DFT results

| Compound | Space group | Case | Functional | Remark | Result | lab value |
|---|---|---|---|---|---|---|
| ferroelectric LiNbO3 | R3c | - | hybrid DFT (HSE06) | - | theoretical direct band gap 4.939 eV | smallest direct gap = 3.9 eV (single crystal, 298 K, direct transition) |
| Al1 N2 Sc1 | Pna2<sub>1</sub> | - | DFT-PBEsol | doubtful | theoretical direct band gap 2.565 eV | - |
| Mg2 O6 Si1 Ti1 | R3 | - | DFT-PBE | - | density ρ 3.760 g/cc; mean nearest-neighbour (NN) spacing 1.872 angstrom; unit-cell edge length a 4.962 angstrom; unit cell dimension c 13.71 angstrom; average Ti-site bond length (6 nearest neighbors) 1.983 angstrom | - |
| Sr2SeSO6 | Pm | - | SCAN | - | average volume per atom 14.6 Å³/atom | - |
| Mn1 Pt1 Sb1 | P-43m | - | PET-OMat-S (machine-learned potential) | - | average volume per atom 20.7 Å³/atom | Mn1 Pt1 Sb1 (F-43m): volume = 19.81 Å³/atom (diffraction) |
| Ge1 Si1 | R-3m | -1.5% isotropic strain within the (11-20) plane | MACE-MPA-0 (machine-learned potential) | - | lowest zone-centre optic mode frequency (negative when imaginary) 81.81 cm⁻¹ | - |
| N3 Ta5 Ti1 | Cm | - | MACE-MPA-0 (machine-learned potential) | - | average volume per atom 13.3 Å³/atom | - |
| Mo1 Te2 | - | two-dimensional structure | hybrid DFT (HSE06) | - | electron affinity χ 3.63 eV | - |
| O5 Ti1 W1 | Pmn2<sub>1</sub> | -0.5% isotropic strain within the (010) plane | DFT-PBE | - | energy relative to the unstrained structure 0.748 meV atom⁻¹; mean in-plane stress (negative in compression) -1.797 GPa | - |
| rhombohedral Al<sub>4</sub>C<sub>3</sub> | - | - | DFT-PBE | - | direction-averaged hole mass m<sub>h</sub> (harmonic mean) 0.722 mₑ | - |
| Ge1 Sc2 Se4 | - | two-dimensional structure | DFT-PBEsol | - | mean nearest-neighbour (NN) spacing 2.614 angstrom; thickness excluding van der Waals radii 10.12 angstrom; unit-cell edge length a 3.770 angstrom; average Sc-site bond length (6 nearest neighbors) 2.691 angstrom | - |
| O8 Si3 Zr1 | P2/m | - | DFT-PBEsol | - | average volume per atom 9.1 Å³/atom | - |
| Al1 Co8 Ga1 Y2 | Cmmm | - | PET-OMat-S (machine-learned potential) | - | incompressibility 120 GPa | - |
| As1 P1 Ta2 | Imm2 | +3% [010] uniaxial strain | MACE-MPA-0 (machine-learned potential) | - | average volume per atom 16.7 Å³/atom | - |
| Al1 B1 P2 | P3m1 | - | DFT-PBEsol | - | electron band mass 0.41 mₑ | - |
| cubic KTaO<sub>3</sub> | - | (111) plane strained biaxially by +2.4%, remaining dimensions unchanged | MACE-MPA-0 (machine-learned potential) | - | energy relative to the unstrained structure 18.43 meV atom⁻¹; mean in-plane stress (negative in compression) 8.984 GPa | - |
| Cu2 I1 La2 | P-6m2 | lattice fixed to that of La<sub>2</sub>Ni<sub>2</sub>I | DFT-PBEsol | - | mean nearest-neighbour (NN) spacing 2.824 angstrom; average Cu-site bond length (3 nearest neighbors) 2.345 angstrom | - |
| KBiSn2O6 | Fm-3m | - | MACE-MPA-0 (machine-learned potential) | - | formation enthalpy -1.53 eV atom⁻¹ | - |
| Mg1 O6 Si2 Zn1 | Cm | - | DFT-PBEsol | - | average Si-site bond length (4 nearest neighbors) 1.661 angstrom | - |
| MoSi2-type AlAu<sub>2</sub> | - | - | DFT-PBEsol | without LO-TO splitting | highest Γ-point phonon frequency 201 cm⁻¹ | - |
| Al1 B1 N2 | P3m1 | P = 16 GPa | DFT-PBEsol | - | volumetric strain -5.561 % | - |
| In1 Te1 | C2/m | - | PBE+D3(BJ) | - | average volume per atom 30.5 Å³/atom | In1 Te1 (Fm-3m): volume = 29.22 Å³/atom (diffraction) |
| Al2 Lu1 O6 Y1 | P-3m1 | (10-10) plane strained biaxially by +1.6%, remaining dimensions unchanged | AM05 | - | theoretical bandgap 3.28 eV | - |
| Ca1 Hf2 O6 Pb1 | P4/mmm | - | hybrid DFT (HSE06) | - | theoretical direct band gap 4.288 eV | - |
| MgSnO3 | R32 | -2.4% uniaxial strain along [11-20] | DFT-PBEsol | - | unit-cell edge length a 5.262 angstrom; unit cell dimension c 14.27 angstrom; density ρ 5.658 g/cc; mean nearest-neighbour (NN) spacing 2.029 angstrom; shortest bond length from O to its first coordination sphere 2.015 angstrom; largest O–ligand distance in the first coordination shell 2.235 angstrom | - |
| PdPtSn8 | C222 | +1.5% uniaxial strain along [100] | PET-MAD-S 1.6 (machine-learned potential) | - | energy relative to the unstrained structure 1.171 meV atom⁻¹; axial stress under uniaxial loading (tensile positive) 1.025 GPa | - |
| Al2 La1 O6 Sc1 | Imm2 | - | DFT-PBEsol | - | average volume per atom 10.2 Å³/atom | - |
| Ba1 O6 Sn1 Sr1 Ti1 | Pmmm | - | rigid-ion Morse (force field) | - | average volume per atom 13.1 Å³/atom | - |
| Mo2 S7 Se1 Ta2 | P3m1 | - | DFT (LDA) | - | N(E) within ~0.4 eV of E<sub>F</sub> 0.328 states/eV per atom | - |
| GaAlO3 | Cm | -1% uniaxial strain along [001] | DFT-PBEsol | - | energy relative to the unstrained structure 0.823 meV atom⁻¹; axial stress under uniaxial loading (tensile positive) -2.476 GPa | - |
| Mn1 O4 Os1 Sr1 | I4mm | - | DFT-PBEsol | - | N(E) within ~0.2 eV of E<sub>F</sub> 0.391 states/eV per atom; spin polarization P close to the Fermi level -6.64 %; largest single-site spin moment (m<sub>max</sub>) 3.783 μB | - |
| HgZn2Sn3P6 | P-4m2 | -1% biaxial strain in the (110) plane | PW91 | - | energy relative to the unstrained structure 1.440 meV atom⁻¹; mean in-plane stress (negative in compression) -0.952 GPa | - |